Simulation summary

LaScSe<sub>3</sub> (Pnma, no. 62) / HSEsol / calculated band gap 0.50 eV
ZnIn<sub>2</sub>GeN<sub>4</sub> (I-42m, no. 121) / evGW0 / calculated band gap 1.67 eV
tsumgallite (gallium oxyhydroxide) / DD-r2SCANH with spin-orbit coupling / calculated band gap 7.09 eV [measured: GaO(OH) (Pnma): band gap = 5.27 eV (film)]
bromine nitrate (P2<sub>1</sub>2<sub>1</sub>2<sub>1</sub>, no. 19) / DFT-HSE06 / calculated band gap 3.73 eV
CuCoP<sub>2</sub>O<sub>7</sub> (P1, no. 1) / r2SCAN+U / calculated band gap 1.30 eV
BiIn17Mo3O36 (P1) / G0W0 with spin-orbit coupling / calculated band gap 2.97 eV
Pr<sub>2</sub>GeS (P4/mmm, no. 123) / DFT-HSE06 (remark: 4f levels left out) / calculated band gap 0.00 eV
LaBr2F (Pnma) / DFT-r2SCAN / calculated band gap 3.96 eV
Cu<sub>2</sub>InGaTe<sub>2</sub>Se<sub>2</sub> (C2, no. 5) / DFT-HSE06 / calculated band gap 0.98 eV
Heusler Cu<sub>2</sub>TiIn (Fm-3m, no. 225) / DFT-r2SCAN / calculated band gap 0.00 eV
Li<sub>3</sub>LaAs<sub>2</sub> (P-3m1, no. 164) / DFT-HSE06 / calculated band gap 0.85 eV
In4SnSe8 (I-4) / r2SCAN+rVV10 / calculated band gap 1.12 eV
monoclinic lithium stannate / DFT-HSE06 / calculated band gap 5.19 eV
Li<sub>4</sub>Bi<sub>2</sub>O<sub>5</sub> (P-1, no. 2) / DFT-r2SCAN / calculated band gap 2.95 eV
Pt<sub>7</sub>RuN<sub>16</sub> (R-3, no. 148) / DFT-r2SCAN / calculated band gap 0.00 eV
BiCrSb<sub>14</sub>Te<sub>24</sub> (Cm, no. 8) / r2SCAN+rVV10 / calculated band gap 0.23 eV
Li<sub>12</sub>Pa<sub>3</sub>WSe<sub>16</sub> (P1, no. 1) / DFT-HSE06 / calculated band gap 1.28 eV
BaMg<sub>7</sub>Cd<sub>16</sub>Se<sub>16</sub>S<sub>8</sub> (Pm, no. 6) / HSEsol / calculated band gap 2.32 eV
Cs<sub>24</sub>LaPr<sub>7</sub>Sb<sub>16</sub>O<sub>48</sub> (P-3m1, no. 164) / DFT-HSE06 (remark: 4f levels left out) / calculated band gap 3.96 eV
BiScS3 (Pnma) / HSE06 with spin-orbit coupling / calculated band gap 1.80 eV
SrZrGeO<sub>5</sub> (C2/c, no. 15) / DFT-HSE06 / calculated band gap 5.50 eV
ordered In<sub>0.25</sub>Ga<sub>1.75</sub>O<sub>3</sub> (P-1, no. 2) / DFT-HSE06 / calculated band gap 3.94 eV
CdZnSi<sub>2</sub>P<sub>4</sub> (I-4, no. 82) / DFT-HSE06 / calculated band gap 2.12 eV
strontium orthoplumbate (Pbam, no. 55) / DD-r2SCANH with spin-orbit coupling / calculated band gap 3.45 eV [measured: optical gap = 1.75 eV (roughly, at room temperature, by diffuse reflectance, on a powder)]